compound	symmetry	functional	remark	result	observed
Sr2OsH6	Fm-3m	GGA-PBE	-	volume 12 Å³ per atom	-
lanthanum gold silicide (La3Au4Si4)	Immm	r²SCAN	-	density 9.20 g/cm³; energy above competing phases -10 meV/atom; cohesive energy 4.86 eV/atom; states at Fermi level 0.36 per eV per atom	-
Li2SiP2	I-42d	HSE	-	calculated least direct gap 2.27 eV; density 1.99 g/cm³	-
calcium beryllium phosphide (CaBe2P2)	P-3m1	HSE	-	volume 16 Å³ per atom	-
MnCs2At4	I-42m	r2SCAN+rVV10	-	energy of formation -1.1 eV per atom	-
Pt3NaSbTe5	Cm	r²SCAN	-	density 7.45 g/cm³; energy above competing phases 66 meV/atom; cohesive energy 3.68 eV/atom	-
silver orthoborate-II	-	HSE	-	calculated band gap 2.5 eV	-
rubidium molybdenum fluoride (Rb2MoF6)	I4/mmm	GGA-PBE	-	calculated least direct gap 0.20 eV	-
thallium platinum iodide (Tl2PtI6)	P2_1/c	r2SCAN+rVV10	-	energy of formation -0.5 eV per atom	-
Fe2K3Si2O8	P-4	GGA-PBE	-	net moment 0.0 μB per atom	-
K2P3	Fddd	r2SCAN+rVV10	-	energy of formation -0.6 eV per atom	-
thulium gallium nitride (Tm3GaN)	Pm-3m	GGA-PBE	4f moments left out	net moment 0.0 μB per atom	-
cadmium chromium oxide (Cd2CrO4)	Fd-3m	r2SCAN+U	the magnetic order is undecided	net moment 0.3 μB per atom	-
manganese tin telluride (MnSnTe2)	I4_1/amd	r²SCAN	-	energy of formation -0.3 eV per atom	-
sodium tin sulfide (Na2SnS3)	C2/m	HSEsol	-	net moment 0.0 μB per atom	-
copper beryllium iodide (Cu3BeI5)	P1	HSE	-	calculated band gap 3.4 eV	-
barium nickel germanide (Ba2NiGe3)	P6/mmm	r²SCAN	-	calculated band gap 0.0 eV	-
Cs2RbBiF6	Fm-3m	r²SCAN	-	calculated least direct gap 5.44 eV	-
NaSbF6 (sodium hexafluoroantimonate(V))	Fm-3m	GGA-PBE	-	density 2.79 g/cm³; cohesive energy 3.84 eV/atom	-
Os2ReS4Cl3	Cm	GGA-PBE	-	density 4.11 g/cm³; energy above competing phases 6 meV/atom; cohesive energy 4.66 eV/atom	-
SeCl4SO3	R-3	r²SCAN	-	electronic permittivity by r2SCAN 3.28	-
LiBeF3 (lithium trifluoroberyllate)	P2_1/c	r2SCAN0	-	energy of formation -3.5 eV per atom	LiBeF3 (phase not stated): formation enthalpy = -394.8 kcal/mol (298 K)
Ag3PO4 (silver orthophosphate)	P-43n	r²SCAN	-	energy of formation -1.2 eV per atom	formation enthalpy = -1005 kJ/mol, or -1.302 eV/atom (298 K)
LaAsOS2	P2_1/c	GGA-PBE	-	density 4.18 g/cm³; energy above competing phases -28 meV/atom; cohesive energy 4.97 eV/atom	-
BeSiAsP	Cc	r2SCAN, from the elastic constants	-	longitudinal sound speed of a polycrystal 7.44 km/s; shear sound speed of a polycrystal 4.58 km/s; Debye temperature from the elastic constants 574 K	-
TiSmO3Cl	C2/m	r²SCAN	-	density 5.01 g/cm³; energy above competing phases -8 meV/atom	-
Ag2PdCl6	P-31m	HSE	-	calculated band gap 1.7 eV	-
TbPd3In2	P-3m1	GGA-PBE	-	volume 19 Å³ per atom	-
potassium iron arsenide (KFe2As2)	I4/mmm	GGA-PBE	-	density 4.79 g/cm³; energy above competing phases -35 meV/atom; cohesive energy 3.63 eV/atom; states at Fermi level 0.61 per eV per atom	-
AlNaSiS4	I-4	HSE	-	net moment 0.0 μB per atom	-
intermetallic CaMg2Bi2	P-3m1	r2SCANh	-	volume 30 Å³ per atom	volume = 29.57 Å³/atom (173 K, diffraction)
AcAu2	P6/mmm	GGA-PBE	-	volume 27 Å³ per atom	-